Computed values

r2SCAN meta-GGA run on hexagonal Gd2O3, +2% biaxial strain in the (0001) plane finished: volume = 14 Å³/atom [lab value: unstrained Gd2O3 (Ia-3): volume 15.70 Å³/atom (diffraction)]
r2SCAN meta-GGA run on Ba2Ta2O7 (Imma) finished: longest distance from Ta to its first shell of neighbours = 2.037 Å
GGA-PBEsol run on HgTi3 (Pm-3m, No. 221) finished: volume = 17 Å³/atom [lab value: volume 18.07 Å³/atom (diffraction)]
PBE+U run on MnBiLiO4 (Imma, No. 74) finished: volume = 14 Å³/atom